DFT results

crystal, symmetry, method, remark, formation energy [eV/atom], experiment
Ba₂AuSbS₄, No. 47, r2SCAN, -, -1.10, -
GaSiGe₂, No. 3, LDA, -, 0.18, -
W3Sb7, Im-3m, SevenNet-0 (machine-learned potential), -, 0.12, -
SrAg₂ZrSn₂, No. 160, PBEsol, -, -0.35, -
WC-type tantalum carbide, -, PBE, -, -0.24, TaC (Fm-3m): formation enthalpy = -144.1 kJ/mol (298 K)
GePbCSn, No. 25, r2SCAN, -, 0.78, -
ordered Mg₀.₂₅Cd₀.₇₅O, No. 156, LDA, -, -1.62, -
MoCu2Al, F-43m, SevenNet-0 (machine-learned potential), -, 0.03, -
PbAl₂SnO₆, No. 146, PBE, -, -2.02, -
β-Nb2N, P-31m, PBE, doubtful: it includes the strain energy of another functional's geometry, -0.93, "formation enthalpy = -255.6 kJ/mol, or -0.8832 eV/atom (298.15 K, combustion bomb calorimetry)"
ordered PbTe₀.₅S₀.₅, No. 123, MACE-MPA-0 (machine-learned potential), -, -0.25, -
Be₃PBi, No. 25, PBE, -, 0.21, -
Al₂B₄N₃P₃, No. 8, PBE+D3(BJ), -, -0.34, -
CoAl₂Cu, No. 187, PBEsol, doubtful: it includes the strain energy of another functional's geometry, -0.14, -
Cu₂InGaO₄, No. 164, PBEsol, -, -1.22, -
Hf₃Nb₃Al₆C₁₀, No. 164, AM05, doubtful: it includes the strain energy of another functional's geometry, -0.44, -